Simulation summary

Crystal & Symmetry & Case & measured & Method & Result \\
\hline
In$_{2}$SnS & I-42d & uniaxially strained by +1.5% along [110] & - & r²SCAN & theoretical VBM–CBM gap 0.00 eV \\
Ba$_{2}$BiNbO$_{6}$ & C2/m & uniaxially strained by +0.8% along [001] & Ba2BiNbO6 (double perovskite, R-3): band gap 2.8 eV (film, 300 K, UV-vis-NIR absorption) & r²SCAN & theoretical VBM–CBM gap 2.35 eV \\
Mg$_{6}$IrAg$_{2}$ & P-3m1 & - & - & HSE06 & theoretical VBM–CBM gap 0.00 eV \\
CrRu$_{2}$Sn & R-3m & - & - & HSE06 & formation energy per atom -0.27 eV/atom \\
TaNbTiSnS$_{8}$ & P-1 & - & - & MN15-L & theoretical VBM–CBM gap 0.00 eV \\
Mg8Se5S3 & I4/mmm & - & - & GGA-PBEsol & density ρ 3.715 g/cm3; average nearest-neighbour interatomic distance 2.661 Å; lattice parameter a 7.569 Å; cell parameter along the c axis 10.70 Å; mean S–neighbor distance (6 nearest neighbors) 2.664 Å; mean Se–neighbor distance (6 nearest neighbors) 2.683 Å \\
ScYAl$_{2}$N$_{4}$ & P2/m & using the ScInAl$_{2}$N$_{4}$ cell parameters & - & TASK & theoretical VBM–CBM gap 1.30 eV \\
CaAu$_{2}$AgZn$_{2}$ & P-3m1 & - & - & AM05 & formation energy per atom -0.39 eV/atom \\